As measured, Ca2BN2Cl (Pnma) has a volume of 16.94 Å³/atom (diffraction).
Task: estimate the HSE result for Ca2BN2Cl (R-3m).
Answer: atomic volume 17.7 Å³/atom

Task: estimate the GGA-PBE result for Nb₃Co₄Si₄ (Immm, #71).
Answer: atomic volume 13.1 Å³/atom

Q: What does r2SCAN+U give for MnFeO₃ (C2, #5)?
A: The atomic volume is 10.2 Å³/atom.

Q: What does r²SCAN give for SmRhIn₅ (P4/mmm, #123)?
A: The atomic volume is 23.2 Å³/atom.

Q: What does r²SCAN give for K₃Ca₂Cm₃S₈ (R-3m, #166)?
A: The atomic volume is 25.9 Å³/atom.

Task: estimate the r²SCAN result for BaHgBi (P6₃/mmc, #194).
Answer: atomic volume 35.8 Å³/atom

When LiAlSi2O6 (C2/c) is measured, the volume is 9.74 Å³/atom (diffraction).
Q: What does r2SCAN+rVV10 give for LiAlSi₂O₆ (C222, #21)?
A: The atomic volume is 12.9 Å³/atom.

Task: estimate the HSE result for sulvanite-type Cu₃NbTe₄.
Answer: atomic volume 27.5 Å³/atom

Task: estimate the r2SCAN+rVV10 result for Cs₃Au₃P₂ (R-3m, #166).
Answer: atomic volume 31.2 Å³/atom

Q: What does r2SCAN+rVV10 give for RbCrBr3 (Pm-3m)?
A: The atomic volume is 28.7 Å³/atom.

Q: What does GGA-PBE give for CrNbO4 (I41md)?
A: The atomic volume is 11.0 Å³/atom.

Q: What does r2SCAN+rVV10 give for K₂AgBS₃ (P-1, #2)?
A: The atomic volume is 24.6 Å³/atom.